{"compound": "B1 HgTe", "method": "PET-OMAD-S (machine-learned potential)", "cell volume per atom [Å³ per atom]": 27.0, "observed": "HgTe (F-43m): volume 33.50 Å³/atom (diffraction)"}
{"compound": "LaB6", "space_group": "Pm-3m", "system": "external pressure of 2 GPa", "method": "r2SCAN meta-GGA", "cell volume per atom [Å³ per atom]": 10.1, "observed": "LaB6 (Pm-3m) at ambient pressure: volume 10.26 Å³/atom (diffraction)"}
{"compound": "HfZrSiGeO8", "space_group": "I-4m2", "method": "SevenNet-0 (machine-learned potential)", "cell volume per atom [Å³ per atom]": 11.6}
{"compound": "NdAlGe", "space_group": "I41md", "method": "DFT (PBE)", "cell volume per atom [Å³ per atom]": 22.9}
{"compound": "ScGe2SbTe5", "space_group": "P3m1", "system": "+0.75% biaxial strain in the (0001) plane", "method": "rev-vdW-DF2", "cell volume per atom [Å³ per atom]": 29.4}
{"compound": "Ir3Ag2Cu", "space_group": "P3m1", "method": "PET-OMat-S (machine-learned potential)", "cell volume per atom [Å³ per atom]": 15.1}
{"compound": "Ta2WCN2", "space_group": "P-6m2", "method": "r2SCAN meta-GGA", "cell volume per atom [Å³ per atom]": 10.8}
{"compound": "ScInN2", "space_group": "R-3m", "method": "TPSS", "cell volume per atom [Å³ per atom]": 12.2}
{"compound": "SnGeSi5C5", "space_group": "Cm", "system": "+1% biaxial strain in the (001) plane", "method": "PET-MAD-S 1.6 (machine-learned potential)", "cell volume per atom [Å³ per atom]": 17.5}
{"compound": "ZrGe3O8", "space_group": "C222", "method": "rigid-ion Morse (force field)", "cell volume per atom [Å³ per atom]": 11.2}
{"compound": "Re3Rh5", "space_group": "Pmm2", "method": "MACE-MPA-0 (machine-learned potential)", "cell volume per atom [Å³ per atom]": 14.3}
{"compound": "Ge2SbInTe5", "space_group": "P3m1", "method": "r2SCAN+rVV10", "cell volume per atom [Å³ per atom]": 29.5}
{"compound": "In2Ga3AlP6", "space_group": "P3m1", "method": "DFT (PBEsol)", "cell volume per atom [Å³ per atom]": 21.9}
{"compound": "α-quartz GeO2", "space_group": "P3221", "method": "DFT-LDA", "cell volume per atom [Å³ per atom]": 12.6, "observed": "volume 13.54 Å³/atom (298 K, diffraction)"}
{"compound": "ZnGeN2", "space_group": "R3m", "system": "external pressure of 10 GPa", "method": "DFT (PBEsol)", "cell volume per atom [Å³ per atom]": 10.9, "observed": "ZnGeN2 (Pna21) at ambient pressure: volume 11.40 Å³/atom (diffraction)"}
{"compound": "TiMo", "space_group": "Pm-3m", "method": "r2SCAN meta-GGA", "cell volume per atom [Å³ per atom]": 15.7}
{"compound": "CsKHCl", "space_group": "P4mm", "system": "-1.2% uniaxial deformation along [001]", "method": "DFT (PBEsol)", "cell volume per atom [Å³ per atom]": 32.6}
{"compound": "AuBiH4", "space_group": "Cmmm", "system": "external pressure of 3 GPa", "method": "DFT-LDA", "cell volume per atom [Å³ per atom]": 11.6}
{"compound": "MgZnO2", "space_group": "Pmn21", "system": "under biaxial strain of +0.5% in the (001) plane", "method": "DFT (PBEsol)", "cell volume per atom [Å³ per atom]": 12.4}
{"compound": "rutile SnO2", "system": "-3% uniaxial deformation along [001]", "method": "rigid-ion Morse (force field)", "cell volume per atom [Å³ per atom]": 11.8, "observed": "unstrained SnO2 (P42/mnm): volume 11.91 Å³/atom (diffraction)"}
{"compound": "WSeTe", "space_group": "P-6m2", "method": "PBE+D3(BJ)", "cell volume per atom [Å³ per atom]": 22.0}
{"compound": "L12 MnNi3", "space_group": "Pm-3m", "method": "DFT-LDA", "cell volume per atom [Å³ per atom]": 10.3, "observed": "volume 11.60 Å³/atom (diffraction)"}
{"compound": "MgGeO3", "space_group": "C2/c", "method": "optB88-vdW", "cell volume per atom [Å³ per atom]": 12.3, "observed": "volume 10.88 Å³/atom (293 K, diffraction)"}
{"compound": "Al4PSb2As", "space_group": "Pmm2", "method": "DFT (PBEsol)", "cell volume per atom [Å³ per atom]": 25.3}